Calculated properties

At the r2SCAN+rVV10 level, MgRuO3 [C2/c, no. 15] shows a magnetic moment of 0.40 μ_B/atom.
According to r2SCAN, Zn4InGaO7 [P63/mmc, no. 194] (+2.4% biaxial strain in the (0001) plane) has a calculated min. direct gap of 1.387 eV.
At the r2SCAN+D3(BJ) level, ordered Mg0.5Zn0.5Cl2 [P-4m2, no. 115] (-2% uniaxial strain along [110]) shows an average volume per atom of 24.5 Å^3/atom.
In experiments on GeO2 (P42/mnm), the optical gap is 5.35 eV (rutile, direct-allowed transition). According to GW (G₀W₀@PBE), rutile GeO2 [P42/mnm] has a calculated energy band gap of 3.50 eV.
At the PBEsol level, Ba2YTaF12 [C222, no. 21] (-1% uniaxial strain along [010]) shows an a of 7.716 Å, a b of 11.27 Å, a lattice parameter c of 5.630 Å, a mass per unit volume of 5.239 g/cm^3, an average nearest-neighbor distance of 2.134 Å and a d_min(Ba–first shell) of 2.609 Å.
According to LAK, perovskite gadolinium scandium oxide (+3% biaxial strain in the (001) plane, other dimensions held) has a largest local magnetic moment (spin contribution) of 6.710 μB.
According to PBE, Fe3Ni5Zn2 [P4/mmm, no. 123] (+1.5% biaxial strain in the (001) plane) has a N(E) within ~0.2 eV of E_F of 0.632 states/eV per atom, a spin polarization near the Fermi level of -42.90 %, a largest local magnetic moment (spin contribution) of 2.708 μB, a strain energy of 2.756 meV/atom and a ⟨σ_∥⟩ (tension positive) of 2.727 GPa.
Measurements on Zn3As2 (Pn-3m) at ambient pressure find a volume of 19.61 Å³/atom (diffraction). According to PBE, trizinc diarsenide [Pn-3m, no. 224] (at 4 GPa) has an average volume per atom of 19.8 Å^3/atom.
At the PBE level, BaFCl [P4/nmm, no. 129] (on the lattice of PbFCl) (remark: without LO-TO splitting) shows a highest Γ-point phonon frequency of 322 1/cm.
At the rigid-ion Morse (force field) level, Sr2ZrTiO6 [I4/m] shows an energy relative to the P4/mmm phase of -23.54 meV/atom.
According to PBE, Co3NiCu2 [Cm, no. 8] has an a of 13.14 Å, a b of 2.504 Å, a lattice parameter c of 4.348 Å, a mass per unit volume of 8.916 g/cm^3, an average nearest-neighbor distance of 2.448 Å and a β (conventional cell) of 109.3 degrees.
As measured, W3Re (A15, Pm-3n) has a = 5.018 Å (film). According to PBEsol, W3Re [Pm-3n, no. 223] has an a of 4.992 Å, a mass per unit volume of 19.69 g/cm^3 and an average nearest-neighbor distance of 2.570 Å.
According to r2SCAN+D4, K3SI [R3, no. 146] has an average volume per atom of 42.6 Å^3/atom.
According to PBE, As4N3F3 [C2/m, no. 12] has an average volume per atom of 14.1 Å^3/atom.
At the LDA level, zirconium chloride [P2/c, no. 13] shows a calculated min. direct gap of 3.221 eV.
According to MACE-MPA-0 (machine-learned potential), Mg2CdO3 [P-3m1, no. 164] has an average volume per atom of 10.9 Å^3/atom.